DFT results

Task: estimate the HSE06 hybrid DFT result for Li2PtF6 [P42/mnm].
Answer: calculated direct gap Eg^dir 4.86 eV and calculated energy gap including spin-orbit interaction 4.67 eV

Q: What does HSE06 hybrid DFT give for YSiTe3 [P-31m]?
A: The calculated direct gap Eg^dir is 1.72 eV and the calculated energy gap including spin-orbit interaction is 1.22 eV.

Q: What does HSE06 hybrid DFT give for hexagonal rubidium magnesium trifluoride [P6₃/mmc]?
A: The calculated direct gap Eg^dir is 9.30 eV.

Q: What does HSE06 hybrid DFT give for C₂SO₄F₄ [P2₁/c]?
A: The calculated direct gap Eg^dir is 8.50 eV.

Q: What does HSEsol give for Hg3CdTe4 [P-43m]?
A: The calculated direct gap Eg^dir is 0.29 eV and the mass density is 7.48 g/cm3.

Q: What does HSE06 hybrid DFT give for K₂Ag₄S₃ [C2/m]?
A: The calculated direct gap Eg^dir is 0.89 eV and the calculated energy gap including spin-orbit interaction is 0.88 eV.

Q: What does HSE06 hybrid DFT give for Mg₈ZnN₆ [P6₃/mcm]?
A: The calculated direct gap Eg^dir is 2.18 eV.

Task: estimate the HSE06 hybrid DFT result for Ra4ZrO6 [R-3c].
Answer: calculated direct gap Eg^dir 3.83 eV

Q: What does HSE06+D3 give for LaWN3 [R3c]?
A: The calculated direct gap Eg^dir is 2.17 eV, the calculated energy gap including spin-orbit interaction is 1.84 eV, the mass density is 9.74 g/cm3 and the decomposition energy (negative if stable) is -97 meV per atom.
When LaWN3 (R3c) is measured, the smallest direct gap is 2.2 eV (powder) and the band gap is 1.2 eV (powder).

Task: estimate the HSE06 hybrid DFT result for AlSiS [R-3m].
Answer: calculated direct gap Eg^dir 2.13 eV

Q: What does r2SCAN+U give for Ba₃MnO₅ [I4/mcm]?
A: The calculated direct gap Eg^dir is 1.42 eV.

Q: What does HSE06 hybrid DFT give for CaGeF₆ [R-3]?
A: The calculated direct gap Eg^dir is 9.01 eV.

Q: What does HSE06 hybrid DFT give for inverse spinel magnesium ferrite [Imma]?
A: The calculated direct gap Eg^dir is 3.14 eV, the mass density is 4.55 g/cm3 and the decomposition energy (negative if stable) is -30 meV per atom.
Experiment gives MgFe2O4 (spinel, Fd-3m) a density of 4.51 g/cm³.

Q: What does HSE06 hybrid DFT give for ordered Ga₀.₂₅Al₀.₇₅Sb [P-43m]?
A: The calculated direct gap Eg^dir is 1.34 eV and the calculated energy gap including spin-orbit interaction is 0.90 eV.

Q: What does HSE06 hybrid DFT give for Cs₂PbTe₃ [C2/m]?
A: The calculated direct gap Eg^dir is 0.31 eV and the calculated energy gap including spin-orbit interaction is 0.00 eV.

Task: estimate the r2SCAN meta-GGA result for MgCdTi2O6 [R3].
Answer: calculated direct gap Eg^dir 3.79 eV

Task: estimate the HSE06 hybrid DFT result for Al₂SiTe [I-42d].
Answer: calculated direct gap Eg^dir 1.57 eV

Task: estimate the r2SCAN+U result for La₄Ti₅Si₄O₂₂ [C2/m].
Answer: calculated direct gap Eg^dir 0.57 eV and calculated energy gap including spin-orbit interaction 0.54 eV

Task: estimate the HSE06 hybrid DFT result for YAlSiO₅ [Pbam].
Answer: calculated direct gap Eg^dir 6.36 eV

Q: What does r2SCANh give for cuprous phosphate [C2/m] (without spin polarization)?
A: The calculated direct gap Eg^dir is 1.83 eV and the mass density is 5.28 g/cm3.

Q: What does r2SCAN meta-GGA give for Gd₂Mo₄O₁₅ [P-1]?
A: The calculated direct gap Eg^dir is 2.83 eV.

Task: estimate the r2SCAN meta-GGA result for NaHf2N3 [P-3m1].
Answer: calculated direct gap Eg^dir 3.04 eV and calculated energy gap including spin-orbit interaction 2.28 eV

Task: estimate the HSE06 hybrid DFT result for BaMn₂O₄ [P2₁/m].
Answer: calculated direct gap Eg^dir 3.12 eV

Q: What does HSE06+D3 give for Au₃InGa₂Se₆ [I-4]?
A: The calculated direct gap Eg^dir is 0.23 eV, the calculated energy gap including spin-orbit interaction is 0.17 eV, the mass density is 7.45 g/cm3 and the decomposition energy (negative if stable) is 84 meV per atom.